With GFN1-xTB (tight binding), we obtain for Ga₃Al₃P₄As₂ in Pmm2, #25 a volume of 22.1 Å³ per atom. With r2SCAN, we obtain for CsNa₃S₂ in C2/m, #12 a volume of 29.0 Å³ per atom. As measured, unstrained GeO2 (P42/mnm) has a volume of 9.26 Å³/atom (diffraction). With PBE, we obtain for alpha-cristobalite GeO₂ (+2% biaxial strain in the (001) plane) a volume of 16.2 Å³ per atom. Experimentally, unstrained SiO2 (P41212) has a volume of 14.40 Å³/atom (338 K, diffraction). Calculations on low cristobalite (SiO₂) (+1.5% biaxial strain in the (001) plane) with PBEsol yield a volume of 15.5 Å³ per atom.